Calculated properties

Task: estimate the a Pourbaix diagram (r2SCAN+U, with tabulated energies of ions and oxides) result for MnHfO4 in P2/c (pH: 1).
Answer: largest driving force to decompose in water at pH 1 from 1.23 to 1.8 V 0.17 eV per atom, largest share of its atoms other than O and H that dissolve or leave as gas at pH 1 from 1.23 to 1.8 V 50 % and volume of the solids with oxygen that it turns into where it is least stable at pH 1 from 1.23 to 1.8 V, over its own 0.6